Simulation summary

[MACE-MPA-0 (machine-learned potential)] ordered ZnS0.5Se0.5 (space group P3m1, no. 156): volume per atom = 22.0 Å³/atom
[MACE-MPA-0 (machine-learned potential)] Hf2ZrO6 (space group Immm, no. 71): volume per atom = 11.1 Å³/atom
[DFT (PBEsol)] AlBNP (space group P3m1, no. 156): volume per atom = 11.4 Å³/atom
[PET-MAD-S 1.6 (machine-learned potential)] ScZnAlO4 (space group R3m): volume per atom = 10.8 Å³/atom
[DFT (PBEsol)] AgInSe2 (space group R-3m, no. 166), +1.6% [1-100] uniaxial strain: volume per atom = 21.8 Å³/atom [experiment: unstrained AgInSe2 (I-42d): volume = 27.00 Å³/atom (diffraction)]
[DFT (PBEsol)] MnNiS2 (space group R-3m, no. 166) (remark: doubtful): volume per atom = 14.0 Å³/atom
[DFT (PBEsol)] In2Cu (space group Fm-3m, no. 225), -0.8% [001] uniaxial strain: volume per atom = 20.4 Å³/atom
[DFT (r2SCAN)] HfTi2N3 (space group P-3m1, no. 164): volume per atom = 10.2 Å³/atom
[DFT (LDA)] Mg2PdZn (space group P4/mmm, no. 123): volume per atom = 15.6 Å³/atom
[r2SCAN+SOC] PtCdSeTe (space group P4/mmm, no. 123): volume per atom = 22.3 Å³/atom
[DFT (PBEsol)] ordered PbTi0.5Hf0.5O3 (space group P4/mmm, no. 123), under 2 GPa pressure: volume per atom = 13.0 Å³/atom
[MEAM (force field)] CoNiAl2 (space group P2/m, no. 10): volume per atom = 11.9 Å³/atom
[SevenNet-0 (machine-learned potential)] Sn4GePb7 (space group Cm, no. 8): volume per atom = 39.9 Å³/atom
[DFT (r2SCAN)] PbCdS2 (space group I4/mcm), at 6 GPa: volume per atom = 20.9 Å³/atom
[DFT (PBEsol)] HgBa2MnO4 (space group P4/mmm, no. 123): volume per atom = 18.0 Å³/atom
[RPBE] ZrC (space group P63/mmc): volume per atom = 13.2 Å³/atom [experiment: ZrC (Fm-3m): volume = 12.98 Å³/atom (298 K, diffraction)]
[DFT (LDA)] BiRuO3 (space group P4mm, no. 99): volume per atom = 12.3 Å³/atom
[DFT (PBEsol)] EuTe (space group Fm-3m, no. 225): volume per atom = 32.4 Å³/atom [experiment: volume = 35.68 Å³/atom (diffraction)]
[PET-OMAD-S (machine-learned potential)] NaLiNb2O6 (space group R3), at 4 GPa: volume per atom = 11.0 Å³/atom
[vdW-DF2] cubic AlP, biaxial ε∥ = +1%, (111) plane: volume per atom = 22.3 Å³/atom
[PBE+D3] ordered ZnS0.5Te0.5 (space group R3m, no. 160), biaxial ε∥ = +1.6%, (0001) plane: volume per atom = 24.6 Å³/atom
[DFT (PBE)] ordered Sc0.25In0.25Al0.5N (space group P3m1, no. 156), under 1.5 GPa pressure: volume per atom = 12.9 Å³/atom
[DFT (PBEsol)] Ag2Cu3PdSn2 (space group Pm, no. 6): volume per atom = 15.6 Å³/atom
[PBE+D4] Ga2NP (space group P3m1, no. 156): volume per atom = 15.7 Å³/atom